Computed values

r²SCAN predicts that ZnCu₂O₂ (Ibam) has a magnetic moment per atom of 0.00 μB per atom.

r2SCAN0 predicts that B1 lithium chloride has a ΔHf of -2.11 eV/atom. Measurements on LiCl (Fm-3m) find a formation enthalpy of -408.5 kJ/mol (compiled standard enthalpy).

r²SCAN predicts that FeCo4Ge (C2/m) has a mean atomic volume of 11.5 A^3/atom.

r²SCAN gives GaAuSiF₆ (P3) a computed band gap of 0.00 eV.

r²SCAN gives the β-molybdenum monoboride (010) surface a work function Φ of 4.60 eV.

r2SCAN+U predicts that Cu2Si2O7 (R3) has a shear elastic modulus of 40 GPa and an E of 104 GPa.

r²SCAN gives Al₂CuNiMn₂ (C2/m) a shear elastic modulus of 87 GPa and an E of 210 GPa.

r²SCAN predicts that VNdSbO (P4/nmm) has a mass per unit volume of 6.76 g/cm^3.

r2SCAN+U gives Li2CuO2 (C2/m) a mean atomic volume of 9.1 A^3/atom. Experimentally, Li2CuO2 (Immm) has a volume of 9.80 Å³/atom (diffraction).

r2SCAN+U+rVV10 predicts that V₈Al₂YNa₂CsSi₁₄O₄₆ (P1) has a mass per unit volume of 2.41 g/cm^3 and a formation energy ΔEcp relative to the most competing phases of 81 meV/atom.

r²SCAN predicts that NiBi₂SrSe₅ (C2/m) has a computed smallest valence-to-conduction band separation at the same k-point of 1.01 eV.

r2SCAN+U gives CuCrTiO4 (P21/m) a mass per unit volume of 5.14 g/cm^3 and a formation energy ΔEcp relative to the most competing phases of 49 meV/atom.